According to Boltzmann equation in r2SCAN, with Re's mass set to 300, ReAlSi (I4mm) (temperature: 300, mass of: Re, mass: 300.0) has a share of the lattice thermal conductivity that is tunnelling between modes at 300 K by the Boltzmann equation in r2SCAN, with one element's mass changed of 0.35 %, a share of the heat-carrying phonons' scattering that is by four-phonon collisions at 300 K by the Boltzmann equation in r2SCAN, with one element's mass changed of 2.1 %, a free path beyond which half of the heat is carried at 300 K by the Boltzmann equation in r2SCAN, with one element's mass changed of 105.4 nm, a lattice thermal conductivity along a at 300 K by the Boltzmann equation in r2SCAN, with one element's mass changed of 23.41 W/(m K), a lattice thermal conductivity along b at 300 K by the Boltzmann equation in r2SCAN, with one element's mass changed of 23.41 W/(m K) and a lattice thermal conductivity along c at 300 K by the Boltzmann equation in r2SCAN, with one element's mass changed of 22.37 W/(m K). At the PBEsol level, Sc<sub>3</sub>GaB(110) (Pm-3m) shows a work function of 2.96 eV. According to r2SCAN+U, Ni<sub>2</sub>Al<sub>2</sub>Ge<sub>2</sub>O<sub>9</sub> (P-3c1) has a density of 5.57 g/cm³ and an energy above competing phases of 77 meV/atom. According to r2SCAN+U, YTi<sub>2</sub>O<sub>5</sub> (Pmn2<sub>1</sub>) has a largest atomic moment of 0.59 μB and a magnetisation of 0.00 T. At the PBEsol, with the gap widened to HSE06's level, CuBe<sub>2</sub>BS<sub>4</sub> (I-4) (carriers: electrons) shows an electronic permittivity with the gap widened to HSE06's of 5.9 and a static permittivity with the gap widened to HSE06's of 7.9. According to r²SCAN, Y<sub>3</sub>GeSe<sub>2</sub> (Immm) has a resistivity at 300 K of a square wire 8 nm wide in r2SCAN of 32.9 μΩ cm. In experiments on LaOBr (P4/nmm), the optical gap is 5.35 eV (powder, diffuse reflectance edge). According to DD-r2SCANH with spin-orbit coupling, lanthanum oxybromide (P4/nmm) has a computed band gap of 6.07 eV. According to r²SCAN, NaCoGeO<sub>4</sub> (P2<sub>1</sub>/m) (temperature: 300) has a lattice thermal conductivity in its best direction at 300 K by the Boltzmann equation in r2SCAN of 20.17 W/(m K), a mean lattice thermal conductivity with one isotope of each element at 300 K by the Boltzmann equation in r2SCAN of 14.60 W/(m K), a share of the heat-carrying phonons' scattering that is by four-phonon collisions at 300 K by the Boltzmann equation in r2SCAN of 11.9 %, a free path beyond which half of the heat is carried at 300 K by the Boltzmann equation in r2SCAN of 29.0 nm, a lattice thermal conductivity along a at 300 K by the Boltzmann equation in r2SCAN of 19.75 W/(m K) and a lattice thermal conductivity along b at 300 K by the Boltzmann equation in r2SCAN of 20.17 W/(m K). At the HSEsol level, Tl<sub>4</sub>SiS<sub>4</sub> (Cc) shows a static dielectric constant of 25.6. According to r²SCAN, Zr<sub>4</sub>TiAlSi<sub>2</sub>N (C2/m) has a volume of 16.7 Å³/atom. According to r²SCAN, ScBeSi (P6<sub>3</sub>/mmc) (spin-orbit: if heavy) has a resistivity at 300 K of a square wire 8 nm wide in r2SCAN, with any correction for spin-orbit coupling of 25.5 μΩ cm. According to r²SCAN, ScTiN2 (R-3m) has a density of 4.87 g/cm³, an energy above competing phases of -1 meV/atom and a cohesive energy of 6.64 eV/atom. Measurements on NiO (Fm-3m) find a highest zone-centre phonon of 399 cm⁻¹ (at room temperature, by infrared reflectivity, on a single crystal). According to r2SCAN+U+rVV10, NiO (Fm-3m) has a strongest infrared line of 400 cm⁻¹, a strength of the strongest infrared line of 1100 km/mol per formula unit, a strength per volume of all the infrared lines of 60.71 km/mol per Å³, a share of the strongest infrared line in the strength of all of 100 % and a highest vibration at Γ, without the longitudinal shift of 400 cm⁻¹. At the r²SCAN level, VFeSi<sub>4</sub> (P6<sub>2</sub>22) shows a magnetic moment of 0.17 μB/atom. According to r²SCAN, Na4ZnP2 (R-3m) has a computed band gap of 1.36 eV. At the r²SCAN level, a (100) slab of K<sub>2</sub>Hf<sub>3</sub>O<sub>6</sub>(O<sub>2</sub>) (P2<sub>1</sub>/m) shows an ionization potential of 3.28 eV. At the r²SCAN level, Hf<sub>5</sub>Ta<sub>7</sub>C<sub>8</sub> (R3m) shows a density of 13.94 g/cm³, an energy above competing phases of 9 meV/atom, a cohesive energy of 8.28 eV/atom and a states at Fermi level of 0.14 per eV per atom. According to r²SCAN, AgPbZrNbO<sub>6</sub> (R3) has a density of 7.43 g/cm³, an energy above competing phases of 64 meV/atom and a cohesive energy of 5.88 eV/atom. At the HSE06 level, ScInSe2 (R-3m) shows a formation energy of -1.33 eV/atom. At the r²SCAN level, Na5Sb (Pmmn) shows a computed band gap of 0.00 eV. At the r2SCAN+rVV10 level, diphosphorus trisulfide (P2<sub>1</sub>/c) shows a bulk modulus of 20 GPa. At the r²SCAN level, skutterudite PrOs<sub>4</sub>P<sub>12</sub> shows a volume of 15.7 Å³/atom. According to anisotropic Eliashberg theory in PBEsol, LiMgCoB<sub>6</sub> (Pmma) has a superconducting temperature by anisotropic Eliashberg theory of 4.4 K. At the Boltzmann equation in r2SCAN, with Ba's mass set to 88.9 level, Ba2YAlO5 (P21/c) (temperature: 300, mass of: Ba, mass: 88.9) shows a share of the lattice thermal conductivity that is tunnelling between modes at 300 K by the Boltzmann equation in r2SCAN, with one element's mass changed of 25.41 %, a share of the heat-carrying phonons' scattering that is by four-phonon collisions at 300 K by the Boltzmann equation in r2SCAN, with one element's mass changed of 12.3 %, a free path beyond which half of the heat is carried at 300 K by the Boltzmann equation in r2SCAN, with one element's mass changed of 19.2 nm, a lattice thermal conductivity along a at 300 K by the Boltzmann equation in r2SCAN, with one element's mass changed of 1.89 W/(m K), a lattice thermal conductivity along b at 300 K by the Boltzmann equation in r2SCAN, with one element's mass changed of 2.22 W/(m K) and a lattice thermal conductivity along c at 300 K by the Boltzmann equation in r2SCAN, with one element's mass changed of 1.86 W/(m K). At the HSE06 level, GeSi (P-3m1) shows a computed least direct gap of 1.23 eV. At the PBEsol, for the best-conducting or the mean polarisation level, Na6Zn5Mo11N22 (P3m1) (wavelength: 633, thickness: 10) (remark: above a zero of ε1 at 0.92 eV that is too damped to count) shows an energy of the lowest plasmon for the best-conducting or the mean polarisation of 13.45 eV. At the r2SCAN+U level, monoclinic TiO (C2/m) shows a free path beyond which half of the heat is carried at 300 K by the Boltzmann equation in r2SCAN+U of 64.8 nm and a share of the heat-carrying phonons' scattering that is by four-phonon collisions at 300 K by the Boltzmann equation in r2SCAN+U of 3.0 %. According to r²SCAN, PaTa<sub>2</sub>B<sub>3</sub>O<sub>12</sub>(121) (C2/c) has a surface energy of 0.52 J/m2. According to r2SCAN, quasi-harmonic to first order, ScSbO<sub>4</sub> (Pnc2) has a mean linear thermal expansion at 300 K by r2SCAN of 4.2 10⁻⁶/K, a mean linear thermal expansion from 300 to 1000 K by r2SCAN of 5.7 10⁻⁶/K, a mean Grüneisen parameter at 300 K by r2SCAN of 0.89 and a thermal pressure coefficient at 300 K by r2SCAN of 2.30 MPa/K. At the Boltzmann equation in PET-MAD, on a structure that the potential relaxed and DFT didn't level, RbMg<sub>4</sub>As<sub>3</sub> (P4/mmm) (temperature: 300) shows a share of the lattice thermal conductivity that is tunnelling between modes at 300 K by the Boltzmann equation in a learned potential of 5.04 %, a share of the heat-carrying phonons' scattering that is by four-phonon collisions at 300 K by the Boltzmann equation in a learned potential of 9.3 %, a free path beyond which half of the heat is carried at 300 K by the Boltzmann equation in a learned potential of 9.0 nm, a lattice thermal conductivity along a at 300 K by the Boltzmann equation in a learned potential of 3.33 W/(m K), a lattice thermal conductivity along b at 300 K by the Boltzmann equation in a learned potential of 3.33 W/(m K) and a lattice thermal conductivity along c at 300 K by the Boltzmann equation in a learned potential of 0.78 W/(m K). According to r2SCAN+rVV10, Mn<sub>2</sub>MoGe (I4/mmm) has a density of 8.21 g/cm³, an energy above competing phases of 108 meV/atom, a cohesive energy of 4.31 eV/atom and a states at Fermi level of 0.50 per eV per atom. According to G0W0@r2SCAN, K<sub>2</sub>TaSbO<sub>6</sub> (P4/mmm) has a complexity factor of the electrons by G0W0 of 1, an electron mass by G0W0, in the lightest direction of 0.19 mₑ, an electron mass by G0W0, in the heaviest direction of 0.33 mₑ, an assured complexity factor of the electrons by G0W0 of 1 and an assured density-of-states mass of the electrons by G0W0 of 0.27 mₑ.